Computed values

When NaSi (C2/c) is measured, a = 12.16, b = 6.55, c = 11.14 Å (powder XRD, on the paper's own axes). When NaSi (C2/c) (+2.4% biaxial strain in the (001) plane) is calculated with GGA-PBEsol, the unit-cell parameter a is 12.17 Å, the cell parameter along the b axis is 6.538 Å, the cell length c is 10.90 Å, the density is 1.792 g/cm³, the average nearest-neighbour interatomic distance is 2.655 Å and the shortest Si–X distance (X in the first shell) is 2.392 Å.
When monoclinic CdMg2O3 (C2/m) (biaxial ε_∥ = -0.75%, (100) plane) is calculated with GGA-PBEsol, the unit-cell parameter a is 13.67 Å, the cell parameter along the b axis is 3.073 Å, the cell length c is 6.215 Å, the density is 5.472 g/cm³, the average nearest-neighbour interatomic distance is 2.127 Å and the shortest Cd–X distance (X in the first shell) is 2.278 Å.
When La2Sb2TeSe (P21/m) (at 3 GPa) is calculated with r²SCAN, the unit-cell parameter a is 8.607 Å, the cell parameter along the b axis is 4.280 Å, the cell length c is 9.348 Å, the density is 7.021 g/cm³, the average nearest-neighbour interatomic distance is 3.050 Å and the average of the 9 shortest interatomic distances from the La site is 3.278 Å.
When rhombohedral Al2Mg3O6 (R3m) (biaxial ε_∥ = +1.6%, (0001) plane) is calculated with GGA-PBEsol, the unit-cell parameter a is 3.199 Å, the cell length c is 39.97 Å, the density is 3.135 g/cm³, the average nearest-neighbour interatomic distance is 1.931 Å, the shortest O–X distance (X in the first shell) is 1.847 Å and the longest O bond length in the first coordination shell is 2.057 Å.
When monoclinic ordered Hf0.5Zr0.5O2 (Pc) is calculated with GGA-PBE, the unit-cell parameter a is 5.171 Å, the cell parameter along the b axis is 5.223 Å, the cell length c is 5.352 Å, the density is 7.777 g/cm³, the average nearest-neighbour interatomic distance is 2.091 Å and the β angle of the conventional unit cell is 99.70 degrees.
We ran GGA-PBE on tetragonal Cu5IrFe2 (I4/mmm) (at p = 8 GPa) and found that its unit-cell parameter a is 5.119 Å, its cell length c is 7.296 Å, its density is 10.80 g/cm³, its average nearest-neighbour interatomic distance is 2.560 Å and its average of the 12 shortest interatomic distances from the Cu site is 2.566 Å.
When hexagonal ordered FeS0.5Se0.5 (P-6m2) (at p = 4 GPa) is calculated with GGA-PBEsol, the unit-cell parameter a is 3.349 Å, the cell length c is 5.145 Å, the density is 7.401 g/cm³ and the average nearest-neighbour interatomic distance is 2.296 Å.
When NbWMo (P3m1) is calculated with GGA-PBEsol, the unit-cell parameter a is 4.491 Å, the cell length c is 2.761 Å, the density is 12.83 g/cm³ and the average nearest-neighbour interatomic distance is 2.745 Å.